ordered Cs0.75K0.25VN2 (P-4m2, #115) / OFR2 / energy of formation: -0.98 eV per atom
ScMnRh2 (Fm-3m) / DFT (PBEsol) (remark: without LO-TO splitting) / top optical phonon: 246 cm⁻¹
ScAg2InO4 (P-3m1, #164), (11-20) slab, film thickness 8.1 Å / DFT (LDA) / electron affinity: 4.34 eV
Sn2Pt3S2Se8 (P3m1), P substituting for S (next to 3 Pt), 1 in 6 / HSE12 / density of states within about 0.4 eV of the Fermi level: 0.075 states/eV per atom
MgLaPd4In2 (R-3m, #166) / DFT (PBEsol) / energy of formation: -0.68 eV per atom
In4Ga4As7Sb (Pm), Pb substituting for In (site 4 of 4), 1 in 8 / DFT (r2SCAN) / lattice constant a: 7.304 Å / lattice constant b: 4.214 Å / lattice constant c: 13.90 Å / mean distance from the doped site to its 4 nearest neighbours: 2.762 Å / change in volume per atom: 1.359 %
ordered Ga0.5Al0.5P0.5Sb0.5 (Cm, #8), (010) slab, film thickness 10.2 Å / hybrid DFT (HSE06) / theoretical band gap: 1.41 eV
TiIrAl2 (I-4m2, #119), (100) slab, film thickness 7.8 Å / r2SCAN+SOC / theoretical band gap: 0.00 eV
NbWIrO9 (P3), N substituting for O (next to 1 Ir and 1 W), 1 in 27 / DFT (r2SCAN) / density of states within about 0.4 eV of the Fermi level: 0.289 states/eV per atom
YRuAl11 (P-1, #2), Y_Al^{×} defect (next to 10 Al), 26-site supercell, all Δμ = 0 relative to the elemental phases / PET-OMAD-S (machine-learned potential) / defect formation energy: 0.49 eV
Ba2CdTeO6 (R-3) / hybrid DFT (HSE06) / theoretical widest gap near the Fermi level: 3.056 eV / theoretical gap between filled and empty levels: 3.056 eV [lab value: Ba2CdTeO6 (I4/m): band gap = 3.3 eV (powder, diffuse reflectance)]
ordered In0.8Al0.2P0.4Sb0.6 (Cm, #8), (010) slab, film thickness 6.5 Å / DFT (r2SCAN) / ionization potential: 5.09 eV
LaPbO2Cl (P21/m, #11) / SevenNet-0+D3(BJ) (machine-learned potential) / energy of formation: -2.45 eV per atom
Lu3NiGa2In2Ge (Amm2, #38) / DFT (r2SCAN) / volume: 19.7 Å³ per atom
ZrTaNb9 (Cm) / r2SCAN-L (remark: doubtful: it includes the strain energy of another functional's geometry) / energy of mixing from Ta2Nb9 and Zr2Nb9 in the C2/m structure: 7.467 meV/atom
TiAuZn2 (F-43m), (110) surface, 4.4 Å film / BEEF-vdW / density of states within about 0.2 eV of the Fermi level: 0.976 states/eV per atom
ZnP2O4H4 (Pmma), Cl substituting for O (2-fold site), 1 in 16 / r2SCAN+D3(BJ) / substitution energy: 4.46 eV
inverse Heusler Mn2FeAl (F-43m, #216) / MACE-MPA-0 (machine-learned potential) / energy of formation: -0.16 eV per atom
NbVNi (Amm2, #38), Zr_V defect (site 1 of 3), 1/12 substitution / DFT (PBEsol) / density of states within about 0.4 eV of the Fermi level: 1.145 states/eV per atom
Rb2LiTiCl6 (P-3m1, #164), (10-10) slab, film thickness 18.1 Å / hybrid DFT (HSE06) (remark: doubtful: the cells may differ in a second way, such as a distortion that only some of them made, so their differences needn't come from the stated change) / shortest distance between two atoms: 2.389 Å
YPt2Zn (P4/mmm), neutral Y vacancy, 32-atom cell / HISS / density of states within about 0.4 eV of the Fermi level: 0.239 states/eV per atom
Al, (0001) film, about 14 Å thick, with Ag for the outermost Al / DFT (LDA) (remark: doubtful) / density of states within about 0.2 eV of the Fermi level: 0.482 states/eV per atom
Nb5V2CN6 (P3m1, #156), P_N defect (site 2 of 6), with 5.56% phosphorus / DFT (r2SCAN) / lattice constant a: 2.940 Å / lattice constant c: 19.76 Å / mean distance from the doped site to its 6 nearest neighbours: 2.330 Å / change in volume per atom: 2.299 %
Ti6CN2 (P42/mnm), As substituting for N, 1 in 8 / DFT (PBEsol) / substitution energy: 4.73 eV
CaAuAl (P4/nmm), (100) surface, 19.3 Å film / HSEsol / work function: 3.63 eV
mercuric bromide (P-3m1, #164), two-dimensional structure, 1L / mBEEF / ionization potential: 7.54 eV
ScRhCoIn (F-43m), (110) surface, 6.6 Å film / r2SCAN+rVV10 / surface energy: 1.97 J/m²
HfRuGa (P-62m), (10-10) surface, 18.2 Å film / TASK / work function: 4.09 eV
Mg2Pt6B (P4/mmm, #123) / hybrid DFT (HSE06) / density of states within about 0.4 eV of the Fermi level: 0.401 states/eV per atom
ordered In0.2Ga0.8P0.8As0.2 (Cm, #8), Si_Ga defect (site 3 of 4), 1/12 substitution / DFT (PBEsol) / substitution energy: 1.33 eV
In4Al2P3As3 (P3m1, #156), P_Al^{×} defect (site 1 of 2), 48-atom supercell / hybrid DFT (HSE06) (remark: doubtful) / net spin moment of the cell: 0.000 μB
Ti3Pd3Ge2Si, film, in (10-10) orientation,, around 11 Å in thickness, indices relative to the ordered structure's axes, outermost Ge exchanged for Ta / DFT (PBEsol) / density of states within about 0.2 eV of the Fermi level: 1.056 states/eV per atom